Computed values

We ran GGA-PBE on SnMgAs2 (R3m) and found that its lattice constant a is 4.336 Å, its lattice constant c is 21.05 Å, its density is 4.255 g/cm³, its mean distance to the nearest neighbour is 2.612 Å and its shortest distance between two atoms is 2.564 Å.
We ran GGA-PBE on the (11-20) Ge2STe surface (R3m) (4.0 Å slab) (remark: doubtful: it includes the strain energy of another functional's geometry) and found that its surface energy is 0.10 J/m2.
We ran GGA-PBEsol on the (110) surface of RuCoAl2 (P4/mmm) (8.2 Å film) and found that its work function is 4.87 eV.
When a neutral Mo vacancy in MoNbS2Se2 (P-6m2) (24-atom cell, from the pure elements) is calculated with PBE+D3(BJ), the formation energy is 6.62 eV.
When a substitutional N impurity at the C site (NC) (next to 3 Nb and 3 Ti) in Al2NbTi3C2 (P3m1) (1 out of 8) is calculated with GGA-PBE, the substitution energy is -1.40 eV.
When Sn2GeS2Se4 (Cm) is calculated with PBE+D3(BJ), the volume is 23.4 Å³/atom.
We ran GGA-PBEsol on a substitutional Se impurity at the As site (SeAs) in Tl3AsS3 (R3m) (1 out of 4) and found that its computed widest gap near the Fermi level is 0.361 eV and its computed gap between filled and empty levels is 0.000 eV.
When an ultrathin sheet of Bi2Te2S is calculated with HSEsol, the computed widest gap near the Fermi level is 1.411 eV and the computed gap between filled and empty levels is 1.411 eV.
When an ultrathin sheet of orthorhombic GeS (Pnma) (number of layers: 3) is calculated with LDA, the electron affinity is 3.85 eV. When GeS (Pnma) is measured, the electron affinity is 4.11 eV (photoemission ionisation energy minus band gap).
We ran vdW-DF2 on the (11-20) surface of InGaAlN3 (P3m1) (6.5 Å film) (remark: doubtful: it includes the strain energy of another functional's geometry) and found that its surface energy is 1.46 J/m2.
When the (010) Co2Rh surface (Immm) (7.2 Å slab) is calculated with GGA-PBEsol, the computed band gap is 0.00 eV.
We ran revPBE on SnZnBeGeP4 (I-4) and found that its computed band gap is 1.18 eV.
When rutile MgF2 is calculated with LAK, the computed band gap is 7.99 eV. Measurements on MgF2 (P42/mnm) find a band gap of 12.0 eV.
When the (100) surface of GeSiO4 (Pmn21) (8.4 Å film) is calculated with LDA, the electron affinity is 6.23 eV.
When a substitutional Ge impurity at the Sn site (GeSn) in SnSiO4 (P21) (1 out of 6) is calculated with HSE06@PBE, the computed widest gap near the Fermi level is 5.094 eV and the computed gap between filled and empty levels is 5.094 eV.
We ran LAK on the (110) InSb surface (6.9 Å slab) and found that its ionization potential is 4.75 eV. When it is measured, the ionisation energy is 4.84 eV (single crystal, (110) face, 1x1 surface).
We ran PBE+D3(BJ) on a substitutional As impurity at the S site (AsS) (site 3 of 4) in MoW3S4Se4 (P3m1) (1 out of 12) and found that its computed gap between filled and empty levels is 0.000 eV.
When CuSnO2 (P4mm) is calculated with LDA, the density of states within about 0.2 eV of the Fermi level is 0.375 states/eV per atom and the mean Fermi velocity is 3.779 10⁵ m/s.
We ran r²SCAN on the (010) HfTi2CN2 surface (Imm2) (6.5 Å slab) and found that its density of states within about 0.2 eV of the Fermi level is 0.313 states/eV per atom.
When Zn3Zr (P63/mmc) is calculated with GGA-PBEsol, the density is 7.595 g/cm³, the mean distance to the nearest neighbour is 2.695 Å, the lattice constant a is 5.814 Å, the lattice constant c is 4.293 Å, the mean distance from Zr to its 12 nearest neighbours is 2.848 Å and the mean distance from Zn to its 12 nearest neighbours is 2.806 Å.
When GaAl2B3N3P3 (P31m) is calculated with GGA-PBE, the volume is 11.8 Å³/atom.
We ran GGA-PBEsol on the (100) Ni3Ta surface (Pmmn) (6.3 Å slab) and found that its work function is 4.86 eV.
We ran LDA on a thin film exposing the (100) face of BiIn (about 12 Å thick, with antimony in place of the outermost bismuth) (remark: doubtful) and found that its density of states within about 0.2 eV of the Fermi level is 0.385 states/eV per atom.
When the (010) Zn2CdMgO4 surface (Cm) (5.0 Å slab) is calculated with GGA-PBEsol, the ionization potential is 5.78 eV.